Calculated properties

We ran GGA-PBE on Tl₃NSe₃ [R3m, No. 160] and found that its ΔEf is 0.1 eV per atom.
We ran MACE-MPA-0 (machine-learned potential) on InGaAlAs₃ [Cm, No. 8] and found that its volume per atom is 25 Å^3/atom.
When YTaO₄ [P2₁/c, No. 14] is calculated with GW (G0W0 from PBE), the computed min. direct gap is 4.161 eV. Experiment gives YTaO4 (C2/c) an optical gap of 5.0 eV (single crystal, absorption edge from Tauc plots of polarized transmittance).
We ran PET-OMat-S (machine-learned potential) on wurtzite GaN [P63mc] (+0.5% uniaxial strain along [11-20]) and found that its minimum optical phonon frequency ω_min at the Γ point (imaginary modes negative) is 146.7 cm-1.
We ran GGA-PBE on Zr₃O [R32, No. 155] and found that its volume per atom is 18 Å^3/atom. When Zr3O (R-3c) is measured, the volume is 17.83 Å³/atom (diffraction).
When TiZr2Ta5Si4 [Cmm2] is calculated with LDA, the computed energy gap is 0.0 eV.
When AuCu₅Sn₆ [P3̄m1, No. 164] ((101̄0) in-plane biaxial strain of +3%, no out-of-plane cell relaxation) is calculated with GGA-PBEsol, the ⟨dNN⟩ is 2.660 Å, the shortest Cu nearest-neighbour distance is 2.543 Å and the maximum first-shell bond length around copper is 2.754 Å.
When CoF₂ [P4₂/mnm, No. 136] is calculated with MACE-MPA-0 (machine-learned potential), the minimum optical phonon frequency ω_min at the Γ point (imaginary modes negative) is 77.64 cm-1.